{"compound": "CsSnI2Br", "space_group": "Pmmm", "system": "relaxed from P21/m", "method": "DFT (r2SCAN)", "mean atomic volume [Å3/atom]": 44}
{"compound": "PbHgS2", "space_group": "P3m1", "method": "WC", "mean atomic volume [Å3/atom]": 26}
{"compound": "VPd5", "space_group": "Cmmm", "system": "-0.8% biaxial strain in the (100) plane", "method": "DFT (PBEsol)", "mean atomic volume [Å3/atom]": 14}
{"compound": "C2H6N10O2", "space_group": "P-1", "system": "at 4.5 GPa", "expt.": "C2H6N10O2 (P-1) at ambient pressure: volume 8.73 Å³/atom (153 K, diffraction)", "method": "rVV10", "mean atomic volume [Å3/atom]": 8}
{"compound": "chromium nitride (Cr2N)", "space_group": "I41/amd", "expt.": "Cr2N (P-31m): volume 9.97 Å³/atom (diffraction)", "method": "DFT (PBEsol)", "mean atomic volume [Å3/atom]": 9}
{"compound": "WCrSi4C6", "space_group": "P3m1", "system": "biaxially strained by +2.4% in the (0001) plane", "method": "DFT (r2SCAN)", "mean atomic volume [Å3/atom]": 11}
{"compound": "CBrN", "space_group": "Pmmn", "method": "PET-OMat-S+D3(BJ) (machine-learned potential)", "mean atomic volume [Å3/atom]": 22}
{"compound": "SrLi6Zn4", "space_group": "P-6m2", "method": "vdW-DF-C09", "mean atomic volume [Å3/atom]": 19}
{"compound": "Ag4Ge2S4TeSe", "space_group": "Cm", "system": "biaxially strained by +2% in the (001) plane", "method": "PET-MAD-S 1.6 (machine-learned potential)", "mean atomic volume [Å3/atom]": 25}
{"compound": "LuV2", "space_group": "P6/mmm", "method": "DFT (PBEsol)", "mean atomic volume [Å3/atom]": 17}
{"compound": "yttrium nickel magnesium nitride (Y3Ni3Mg2N2)", "space_group": "R-3m", "method": "DFT (PBEsol)", "mean atomic volume [Å3/atom]": 16}
{"compound": "Rb2NaNF6", "space_group": "Fm-3m", "method": "DFT (LDA)", "mean atomic volume [Å3/atom]": 13}
{"compound": "BeLi2SiTe4", "space_group": "I-42m", "method": "MACE-MPA-0 (machine-learned potential)", "mean atomic volume [Å3/atom]": 28}
{"compound": "γ-TiAl", "space_group": "P4/mmm", "system": "-0.5% uniaxial strain parallel to [001]", "method": "DFT (LDA)", "mean atomic volume [Å3/atom]": 15}
{"compound": "C4N5S3", "space_group": "P-1", "system": "at 4.5 GPa", "expt.": "C4N5S3 (P21/c) at ambient pressure: volume 13.66 Å³/atom (293 K, diffraction)", "method": "HSE06+D3(BJ)", "mean atomic volume [Å3/atom]": 11}
{"compound": "CrCu2Pd intermetallic", "space_group": "Fm-3m", "method": "DFT (r2SCAN)", "remark": "not the ground state", "mean atomic volume [Å3/atom]": 13}